{"compound": "cubic In₈IrCu₃", "space_group": "No. 221", "method": "DFT-PBEsol", "mean atomic volume [Å³ per atom]": 21}
{"compound": "Co4Pd", "space_group": "P-3m1", "method": "DFT (r2SCAN)", "mean atomic volume [Å³ per atom]": 12}
{"compound": "CdSn4Te5", "space_group": "I4/m", "method": "PET-MAD-S 1.6 (machine-learned potential)", "mean atomic volume [Å³ per atom]": 32}
{"compound": "monoclinic VTe2", "space_group": "C2/m", "method": "rVV10", "mean atomic volume [Å³ per atom]": 26}
{"compound": "monoclinic Mo₂WSSe₅", "space_group": "No. 8", "method": "PET-OMAD-S+D3(BJ) (machine-learned potential)", "mean atomic volume [Å³ per atom]": 18}
{"compound": "InGa3Se4", "space_group": "Pm-3m", "method": "DFT-PBEsol", "mean atomic volume [Å³ per atom]": 21}
{"compound": "tetragonal CuAg₂SbSe₄", "space_group": "No. 121", "method": "DFT (r2SCAN)", "mean atomic volume [Å³ per atom]": 26}
{"compound": "CaScAu4", "space_group": "P4/mmm", "method": "DFT-PBEsol", "mean atomic volume [Å³ per atom]": 19}
{"compound": "orthorhombic SnIn₂Ni₅", "space_group": "No. 65", "method": "DFT-PBEsol", "mean atomic volume [Å³ per atom]": 14}
{"compound": "rhombohedral CuK₂Rb₃As₂", "space_group": "No. 166", "method": "optB88-vdW", "mean atomic volume [Å³ per atom]": 33}
{"compound": "tetragonal Au₂IrMg₃", "space_group": "No. 123", "method": "PET-OMAD-S (machine-learned potential)", "mean atomic volume [Å³ per atom]": 16}
{"compound": "orthorhombic NaK₇O₄", "space_group": "No. 44", "method": "DFT-PBEsol", "mean atomic volume [Å³ per atom]": 24}
{"compound": "orthorhombic Sb₃Te₄", "space_group": "No. 65", "method": "hybrid DFT (HSE06)", "mean atomic volume [Å³ per atom]": 33}
{"compound": "tetragonal Al₄Ni₅CoTa₂", "space_group": "No. 139", "method": "DFT-PBEsol", "mean atomic volume [Å³ per atom]": 12}
{"compound": "Tl2S2Te", "space_group": "Cmc21", "method": "PET-MAD-S 1.6 (machine-learned potential)", "mean atomic volume [Å³ per atom]": 29}
{"compound": "tetragonal AuPtW", "space_group": "No. 129", "method": "DFT (r2SCAN)", "mean atomic volume [Å³ per atom]": 16}
{"compound": "orthorhombic InBiO₃", "space_group": "No. 62", "method": "DFT (LDA)", "mean atomic volume [Å³ per atom]": 14, "experimental value": "volume = 13.99 Å³/atom (diffraction)"}
{"compound": "Ti4NiAl7", "space_group": "Immm", "method": "DFT-PBEsol", "mean atomic volume [Å³ per atom]": 15}
{"compound": "triclinic In₃TeSeS₂", "space_group": "No. 2", "method": "PET-OMat-S (machine-learned potential)", "mean atomic volume [Å³ per atom]": 26}
{"compound": "monoclinic Ag₃Au₂Ni₄", "space_group": "No. 12", "method": "DFT (r2SCAN)", "mean atomic volume [Å³ per atom]": 14}
{"compound": "monoclinic SnAg₂BeTe₂S₂", "space_group": "No. 5", "method": "hybrid DFT (HSE06)", "mean atomic volume [Å³ per atom]": 26}
{"compound": "orthorhombic Sn₂Au₂SrBa", "space_group": "No. 44", "method": "DFT-PBEsol", "mean atomic volume [Å³ per atom]": 29}
{"compound": "orthorhombic WNb₁₁", "space_group": "No. 71", "method": "DFT (r2SCAN)", "mean atomic volume [Å³ per atom]": 18}
{"compound": "bcc Ta", "method": "DFT-PBEsol", "mean atomic volume [Å³ per atom]": 18, "experimental value": "volume = 18.01 Å³/atom (diffraction)"}
{"compound": "tolovkite (IrSbS)", "space_group": "P213", "method": "DFT-PBEsol", "mean atomic volume [Å³ per atom]": 18, "experimental value": "IrSbS (Pca21): volume = 18.23 Å³/atom (diffraction)"}
{"compound": "tetragonal Ga₂CuPdCa", "space_group": "No. 119", "method": "DFT (r2SCAN)", "mean atomic volume [Å³ per atom]": 18}
{"compound": "Ga5Sb2AsSe3", "space_group": "Pmm2", "method": "DFT (r2SCAN)", "mean atomic volume [Å³ per atom]": 27}
{"compound": "fluorite-type UN₂", "method": "hybrid DFT (HSE06)", "mean atomic volume [Å³ per atom]": 12, "experimental value": "volume = 12.40 Å³/atom (diffraction)"}
{"compound": "orthorhombic CdS", "space_group": "No. 36", "method": "MACE-MPA-0 (machine-learned potential)", "mean atomic volume [Å³ per atom]": 26, "experimental value": "CdS (F-43m): volume = 24.81 Å³/atom (diffraction)"}
{"compound": "rock-salt SnTe", "space_group": "Fm-3m", "method": "DFT (r2SCAN)", "mean atomic volume [Å³ per atom]": 32, "experimental value": "volume = 31.55 Å³/atom (diffraction)"}
{"compound": "tetragonal Bi₄CuAu₅", "space_group": "No. 79", "method": "MACE-MPA-0 (machine-learned potential)", "mean atomic volume [Å³ per atom]": 23}
{"compound": "Ti10BC5Si4", "space_group": "P2/m", "method": "PET-MAD-S 1.6 (machine-learned potential)", "mean atomic volume [Å³ per atom]": 13}